{"compound": "Li2AgAl", "space_group": "Fm-3m", "method": "RPBE", "lowest zone-center optical phonon frequency (negative if imaginary) [cm⁻¹]": 128.6}
{"compound": "tetradymite-type Sb2SeTe2", "system": "ε_biax = +1.5% in the (0001) plane", "method": "PBE+D3(BJ)", "mean atomic volume [A^3/atom]": 30.1, "lab value": "unstrained Sb2SeTe2 (R-3m): volume 30.32 Å³/atom (302 K, diffraction)"}
{"compound": "K2VNbO6", "space_group": "Pm", "method": "PBEsol", "theoretical smallest direct gap [eV]": 1.824}
{"compound": "HfCrAs4", "space_group": "Cm", "method": "PET-OMat-S (machine-learned potential)", "incompressibility [GPa]": 121}
{"compound": "tetragonal IrCaSrO4", "space_group": "I4mm", "method": "PBE", "remark": "doubtful", "spin polarization near the Fermi level [%]": -16.78}
{"compound": "orthorhombic ZrHfO4", "space_group": "Pban", "method": "PBE", "remark": "doubtful: it includes the strain energy of another functional's geometry", "total-energy difference E − E(ordered P-4m2) [meV atom⁻¹]": -1.813}
{"compound": "rhombohedral Cd5S4Se", "space_group": "R3m", "system": "ε_biax = -0.8% in the (10-10) plane", "method": "PBE+D3", "CBM effective mass [m_e]": 0.11}
{"compound": "rhombohedral AlFeBi2O6", "space_group": "R3", "method": "rSCAN", "CBM effective mass [m_e]": 3.50}
{"compound": "trigonal MgSr2BaGe2O8", "space_group": "P-3m1", "method": "r2SCAN", "incompressibility [GPa]": 101}
{"compound": "monoclinic Mo7Ti", "space_group": "C2/m", "system": "uniaxial strain ε = -2% along [001]", "method": "PBEsol", "electronic DOS in a window of about ±0.2 eV centered on the Fermi energy [states/eV per atom]": 0.511}
{"compound": "Pb5C3Ge2", "space_group": "Imm2", "method": "PBE", "mean atomic volume [A^3/atom]": 24.2}
{"compound": "Cd7S5Se2", "space_group": "I-4m2", "method": "HSE06", "theoretical smallest direct gap [eV]": 1.926}